First-principles data

r2SCAN+D3(BJ) predicts that cotunnite HfO2 has a mean electronic relative permittivity of 5.317 and a long-wavelength refractive index (mean over directions) of 2.306. Experimentally, HfO2 (phase not stated) has an electronic permittivity of 4 (from refractive index squared) and a refractive index of 1.95 (infrared).
PET-OMat-S (machine-learned potential) gives In3Al3NP5 [P3m1, #156] (at 1.5 GPa) (remark: without LO-TO splitting) a highest zone-center phonon frequency of 506 cm-1.
HSEsol predicts that KBeSb [P-6m2, #187] has a mean electron effective mass of 0.42 m_e.
MACE-MPA-0 (machine-learned potential) gives SnB2TiO6 [R-3, #148] (-1.6% biaxial strain in the (11-20) plane) an energy relative to the unstrained cell of 3.802 meV/atom and a mean in-plane stress, positive in tension of -3.390 GPa.
DFT-HSE06 predicts that ordered In0.8Al0.2P0.2As0.8 [Imm2, #44] (at 4.5 GPa) has a theoretical smallest direct gap of 1.328 eV.
rigid-ion Morse (force field) predicts that Ca2GeO4 [Fddd, #70] has a lowest optical phonon at the zone centre (negative if imaginary) of 86.06 cm⁻¹.
DFT-PBEsol gives TlSbF6 [C2/m, #12] (remark: doubtful) a lowest optical phonon at the zone centre (negative if imaginary) of 23.42 cm⁻¹.
DFT-PBEsol predicts that Y2B [R-3m, #166] has a lattice constant a of 3.643 Å, a lattice constant c of 18.89 Å, a density of 4.327 g/cm³ and a mean distance to the nearest neighbour of 2.575 Å.
DFT-r2SCAN gives β-Lu2Si2O7 a volume of 12.5 Å³/atom. When it is measured, the volume is 12.51 Å³/atom (293 K, diffraction).
DFT-r2SCAN gives rhombohedral Al4C3 [R-3m] (+0.75% biaxial strain in the (11-20) plane) a lattice constant c of 25.11 Å, a density of 2.955 g/cm³, a mean distance to the nearest neighbour of 1.969 Å, a shortest distance from C to its first shell of neighbours of 1.925 Å, a longest distance from C to its first shell of neighbours of 2.188 Å and a strain normal to the (11-20) plane of -0.360 %. In the lab, unstrained Al4C3 (D7_1 type, R-3m) shows a = 3.33, c = 24.98 Å. In the lab, unstrained Al4C3 (hexagonal, R-3m) shows a density of 2.99 g/cm³.
DFT-PBEsol predicts that TaVWRu [P4mm, #99] has a lowest optical phonon at the zone centre (negative if imaginary) of 124.5 cm⁻¹.
DFT-r2SCAN predicts that ordered Sc3Al0.5Ga0.5Si2 [C2/m, #12] has a lowest optical phonon at the zone centre (negative if imaginary) of 94.53 cm⁻¹.
MACE-MPA-0 (machine-learned potential) predicts that Sc4GaC2Sb [P-6m2, #187] has a shear modulus (Hill average) of 53.63 GPa, a Young's modulus (Hill average) of 132.7 GPa, an elastic constant C11 of 173.4 GPa, an elastic constant C12 of 62.45 GPa, an elastic constant C13 of 38.23 GPa and an elastic constant C33 of 142.5 GPa.
DFT-PBEsol predicts that Cu10InSn [C2/m] (-0.8% biaxial strain in the (010) plane) has a density of states within about 0.4 eV of the Fermi level of 0.283 states/eV per atom, an energy relative to the unstrained cell of 1.107 meV/atom and a mean in-plane stress, positive in tension of -1.517 GPa.
PBEsol+D3(BJ) gives AgLiHgSiSe4 [I-4, #82] a theoretical smallest direct gap of 0.963 eV.
mTASK gives Sr2AuP [R-3m, #166] a hole mass (harmonic mean over directions) of 0.980 m_e.